DFT results

Ga8PAs6Sb [Pmm2], -1% biaxial strain parallel to (001); GFN1-xTB (tight binding); strain energy: 1.300 meV atom⁻¹; average in-plane normal stress (+ tensile, − compressive): -0.862 GPa
B2 MgAg [Pm-3m]; GGA-PBEsol; density of states within about 0.2 eV of the Fermi energy: 0.280 states/eV per atom; mean carrier speed at the Fermi energy: 12.71 10⁵ m/s; Voigt–Reuss–Hill shear modulus: 31.59 GPa; Young's modulus (Voigt–Reuss–Hill average): 82.73 GPa; C11: 90.13 GPa; C12: 63.58 GPa; vs experiment: C11 = 85 GPa, C12 = 57.65 GPa (beta', single crystal, 200 K)
In4Ga4SSe7 [Pm], +2.4% uniaxial strain along [010]; r2SCAN+D3(BJ); unit-cell parameter a: 6.632 Å; cell length b: 3.952 Å; lattice parameter c: 16.43 Å; volumetric mass density: 5.103 g cm⁻³; mean nearest-neighbor separation: 2.532 Å; shortest bond length from In to its first coordination sphere: 2.607 Å
In2PAs [P3m1], +3% (0001) biaxial strain, out-of-plane dimension fixed; AM05 (remark: doubtful: the gap is so narrow that the bands may be crossed or inverted); calculated minimum direct energy gap: 0.068 eV
Zr3PbO4Cl6 [Fm-3m], at 12 GPa; r2SCAN+rVV10 (remark: doubtful); harmonic mean of the directional hole effective masses: 1.806 m_0
CaCNP [R3m]; vdW-DF-cx; average electron effective mass: 1.09 m_0
AlNiZr [P-62m], +2% biaxial strain parallel to (11-20); GGA-PBE; density of states within about 0.2 eV of the Fermi energy: 0.571 states/eV per atom; average in-plane normal stress (+ tensile, − compressive): 3.981 GPa
GeBiSb3Te7 [P3m1], ε_[1-100] = -2.4%, uniaxial; PBE0@PBE (remark: doubtful: the step to a band edge, which was taken from another method's bands, may not hold here); calculated band gap: 0.7 eV
gallium antimonide-I, ε_[111] = +3%, uniaxial; MACE-MPA-0 (machine-learned potential); V/N: 30 Å³/atom
SnInAu9Sb [P4mm]; PBE+D3(BJ) (remark: doubtful: it includes the strain energy of another functional's geometry); ΔH_f: 0.0 eV/atom
WS2, sheet, +0.75% biaxial strain in its plane; LDA; lowest optical phonon frequency at Γ (imaginary shown as negative): 298.0 1/cm
Sn4FeLi [I4/mcm]; GGA-PBE; ΔH_f: -0.1 eV/atom
Zn5Mg2O7 [Cm], -2.4% biaxial strain parallel to (001); GGA-PBEsol; average electron effective mass: 0.21 m_0
In3Sb2As [I-4m2]; GGA-PBE; bulk modulus B: 40 GPa
Zn4CdMgO6 [Cm]; SevenNet-l3i5 (machine-learned potential); ΔH_f: -1.6 eV/atom
CrTi2Hf2C5 [R-3m], +1% biaxial strain parallel to (0001); GGA-PBEsol; unit-cell parameter a: 3.132 Å; lattice parameter c: 37.38 Å; volumetric mass density: 8.860 g cm⁻³; mean nearest-neighbor separation: 2.173 Å; shortest bond length from C to its first coordination sphere: 2.100 Å; longest C–neighbour distance in the first coordination sphere: 2.262 Å
BiSbSeTe2 [Imm2], ε_[100] = +1.5%, uniaxial; GGA-PBE; V/N: 31 Å³/atom
Ta10Ge5Si [Fmm2]; MACE-MPA-0 (machine-learned potential); lowest optical phonon frequency at Γ (imaginary shown as negative): 80.66 1/cm
HAlO2 [Pmn21]; HSE06@PBE; calculated band gap: 7.8 eV
Ni3MgO4 [R-3m]; rigid-ion Morse (force field); V/N: 9 Å³/atom
PtFe3 [R-3m]; WC; total magnetic moment per atom: 2.1 μ_B/atom; vs experiment: PtFe3 (Cu3Au type, Pm-3m): saturation moment per atom = 2.24 μB (0 K, ordered state)
HfO2 [Pca21]; PET-MAD-S 1.6 (machine-learned potential); total-energy difference E − E_P21/c: 21.95 meV atom⁻¹
WMoGe2Si2 [Cm], -3% biaxial strain in the (010) plane; revTPSS; density of states within about 0.4 eV of the Fermi energy: 0.166 states/eV per atom
ZrTiCo4Si4 [C2/m]; GGA-PBEsol; volumetric mass density: 6.313 g cm⁻³; mean nearest-neighbor separation: 2.321 Å; unit-cell parameter a: 10.24 Å; cell length b: 3.662 Å; lattice parameter c: 7.309 Å; β angle of the conventional unit cell: 110.8 °
BaSi6N8 [Imm2]; GGA-PBEsol; harmonic mean of the directional hole effective masses: 1.758 m_0
Ni3Pd3CoMn [Pmm2]; GGA-PBE; unit-cell parameter a: 3.689 Å; cell length b: 3.763 Å; lattice parameter c: 7.518 Å; volumetric mass density: 9.693 g cm⁻³; mean nearest-neighbor separation: 2.586 Å
Ba2YMn3O8 [P4/mmm]; r²SCAN; total magnetic moment per atom: 0.9 μ_B/atom
EuGeN2 [P3m1]; SCAN; mean carrier speed at the Fermi energy: 0.945 10⁵ m/s; max. atomic spin moment m_s: 6.459 Bohr magnetons
Zr2HfY [P3m1]; MACE-MPA-0 (machine-learned potential); C44: 37.17 GPa
Zn3BeS4 [P3m1]; PBEsol+D3; harmonic mean of the directional hole effective masses: 0.484 m_0
RbO [P-62m], on the lattice of KO; GGA-PBEsol; ε(0): 6
dysprosium manganite [P63cm]; PBE+U; V/N: 13 Å³/atom; vs experiment: volume = 12.64 Å³/atom (diffraction)